GGA-PBEsol predicts that Nb<sub>2</sub>Mo<sub>2</sub>CO<sub>3</sub> (P3m1) has a calculated band gap of 0.00 eV.
GGA-PBE gives Ba<sub>4</sub>PbTi<sub>5</sub>O<sub>15</sub> (P4/mmm) a calculated band gap of 1.78 eV.
PBE+D3(BJ) gives BiIn2SbTe6 (R3m) a calculated band gap of 0.00 eV.
DFT-LDA predicts that cubic Ba<sub>2</sub>BiTaO<sub>6</sub> (Fm-3m) has a calculated band gap of 2.48 eV. Experiment gives Ba2BiTaO6 (R-3) a band gap of 3.2 eV (film, 40 nm, optical absorption).
vdW-DF-cx gives AuZn<sub>2</sub> (I4/mmm) (+2.25% uniaxial strain along [110]) a calculated band gap of 0.00 eV.
GGA-PBE gives AlInGa2O6 (P-3m1) (-0.75% biaxial strain in the (10-10) plane) a calculated band gap of 2.08 eV.
WC gives Au<sub>5</sub>Cl<sub>3</sub>Br<sub>2</sub> (Immm) a calculated band gap of 0.00 eV.
HSE06@PBE predicts that Pb<sub>6</sub>OTe<sub>5</sub> (C2/m) has a calculated band gap of 0.96 eV.
DFT-LDA gives HfOS (P-4m2) a calculated band gap of 1.63 eV.
r²SCAN gives PtSb (P63/mmc) (on the lattice of NiSb) a calculated band gap of 0.00 eV. In experiments on unstrained PtSb (B8_1, P63/mmc), the band gap is 0 eV (a metal, no gap).
WC predicts that cubic PbTiO<sub>3</sub> (Pm-3m) has a calculated band gap of 1.57 eV.
HSE06@PBE predicts that Ga<sub>2</sub>AlAs<sub>3</sub> (I-4m2) has a calculated band gap of 1.63 eV.